Simulation summary

PBEsol gives trigonal CoMo4S8 [P3m1] (remark: the magnetic order is undecided) a largest atomic moment of 0.39 μB, a magnetisation of 0.03 T, a size of the spin polarisation at Fermi level of 50 % and a lead of parallel spins over the best other order of 0.0 meV per magnetic atom.
r2SCAN gives tetragonal K4Ag3NiTe4 [P-42m] (remark: the magnetic order is undecided) a largest atomic moment of 0.90 μB, a magnetisation of 0.00 T and a lead of parallel spins over the best other order of -1 meV per magnetic atom.
r2SCAN+rVV10 gives monoclinic Ru2WO7 [P21/c] a largest atomic moment of 0.86 μB, a magnetisation of 0.00 T and a size of the spin polarisation at Fermi level of 0.00 %.
r2SCAN predicts that cubic Mn3Co4Al [Im-3m] has a largest atomic moment of 2.97 μB, a magnetisation of 1.54 T, a size of the spin polarisation at Fermi level of 88 % and a lead of parallel spins over the best other order of 64 meV per magnetic atom.
HSE06 predicts that orthorhombic Li3Mg2OsO6 [Fddd] has a largest atomic moment of 1.46 μB, a magnetisation of 0.00 T and a lead of parallel spins over the best other order of -10 meV per magnetic atom.
r2SCAN gives hexagonal Sc4Co3B4 [P6/mmm] (remark: the magnetic order is undecided) a largest atomic moment of 1.64 μB, a magnetisation of 0.00 T, a size of the spin polarisation at Fermi level of 0.00 % and a lead of parallel spins over the best other order of -2 meV per magnetic atom.
r2SCAN+U gives orthorhombic TiW2O6 [Pnnm] a largest atomic moment of 0.86 μB, a magnetisation of 0.00 T and a lead of parallel spins over the best other order of -40 meV per magnetic atom.
r2SCAN+rVV10 gives monoclinic La2NiSnS6 [Cc] a largest atomic moment of 1.25 μB, a magnetisation of 0.00 T, a size of the spin polarisation at Fermi level of 0.00 % and a lead of parallel spins over the best other order of -70 meV per magnetic atom.
r2SCAN predicts that tetragonal Ti8Co2CuC8 [P4/nmm] has a largest atomic moment of 2.14 μB, a magnetisation of 0.00 T, a size of the spin polarisation at Fermi level of 0.00 % and a lead of parallel spins over the best other order of -27 meV per magnetic atom.
HSE06 predicts that LiNbO3-type FeScO3 [R3c] has a largest atomic moment of 3.94 μB, a magnetisation of 0.00 T and a lead of parallel spins over the best other order of -155 meV per magnetic atom. When it is measured, the ordered moment is 3.71 μB (for Fe, 5 K, neutron powder diffraction).
r2SCAN predicts that monoclinic BaMnRuH6 [Cc] has a largest atomic moment of 3.70 μB, a magnetisation of 0.00 T and a lead of parallel spins over the best other order of -33 meV per magnetic atom.
r2SCAN gives Fe3AlC [R-3m] a largest atomic moment of 2.13 μB, a magnetisation of 0.00 T, a size of the spin polarisation at Fermi level of 0.00 % and a lead of parallel spins over the best other order of -82 meV per magnetic atom.